DFT results

When RaBeCl4 in I41/a is calculated with PBEsol, the calculated smallest direct gap is 5.37 eV.
We ran HSE06 on AgGaSiTe4 in I-4 and found that its calculated smallest direct gap is 2.25 eV.
When potassium metaborate (KBO2) in R-3c is calculated with HSE06, the calculated smallest direct gap is 6.11 eV.
When Rb2BiInBr6 in P-1 is calculated with HSE06, the calculated smallest direct gap is 1.62 eV.
We ran HSE06 on tin(IV) fluoride (SnF4) in R3m and found that its calculated smallest direct gap is 4.70 eV.
When rubidium tetrafluoroborate (RbBF4) in I-42m is calculated with HSE06, the calculated smallest direct gap is 9.99 eV.
We ran HSE06 on Hg2In4SeS7 in R3m and found that its calculated smallest direct gap is 1.30 eV.
We ran HSE06 on PbI4 in R-3m and found that its calculated smallest direct gap is 1.63 eV.
When rubidium hydride (RbH) in Cmcm is calculated with HSE06, the calculated smallest direct gap is 3.87 eV. Experimentally, RbH (Fm-3m) has a band gap of 4.91 eV (powder, optical transmission).
When CaB4O7 in R-3 is calculated with HSE06, the calculated smallest direct gap is 7.01 eV.
We ran optB88-vdW on Hg2SCN in P-1 and found that its calculated smallest direct gap is 1.10 eV.
We ran HSE06+D3 on antimony triiodide (SbI3) in R-3 and found that its calculated smallest direct gap is 2.57 eV and its ρ is 5.39 g/cc. Measurements on SbI3 (R-3) find a band gap of 2.3 eV and a density of 4.917 g/cm³ (hexagonal, 290 K).